compound; symmetry; case; functional; remark; maximum local spin moment [Bohr magnetons]; measured
Sb13SeTe21; R3; -; vdW-DF-C09; doubtful: the moment doesn't fit the electron count, so bands are partly filled on this k-mesh; 0.128; -
(110) Al2Co3Mo surface; P4/mmm; t_film = 3.9 Å; r2SCAN; doubtful; 1.485; -
CrO4U; P21/c; -; PBEsol; -; 2.237; -
triclinic CuO4W; P-1; -; GAM; not the ground state; 0.572; ordered moment = 0.67 μB (triclinic cuproscheelite, for Cu)
LaCmCl6; P-6; -; DD-r2SCANH; -; 6.590; -
MnSn4Te5; I4; (110) surface, 6.9 Å film; HSE06; not the ground state; 4.497; -
FeIn2Se4; I-4; -; sX-LDA; -; 3.813; -
Bi2LiO6Ru; P21/c; -; vdW-DF2; "not the ground state; doubtful: the moment doesn't fit the electron count, so bands are partly filled on this k-mesh"; 1.683; -
HNiOCl; R3m; -; r2SCAN; -; 1.655; -
(100) Li2MnO6Te surface; C2; t_film = 4.7 Å; HSE06; -; 2.500; -
Ag2MnCr2S6; C2/m; (010) surface, 15.4 Å film; TASK; -; 3.669; -
CoF6Pt; P-31c; -; LDA; -; 2.582; -
AgAsFeO4; I-4; -; HSE06; -; 3.684; -
V2TiO5; Cmcm; (001) surface, 14.6 Å film; r2SCAN; doubtful: the result may have an error that comes from the set-up or the analysis; 1.585; -
fergusonite GdNbO4; -; -; TM; -; 6.752; -
Al7As5GaP3; Pm; neutral As vacancy (V_{As}) (site 4 of 5), 32 atoms/cell; r2SCAN; -; 0.100; -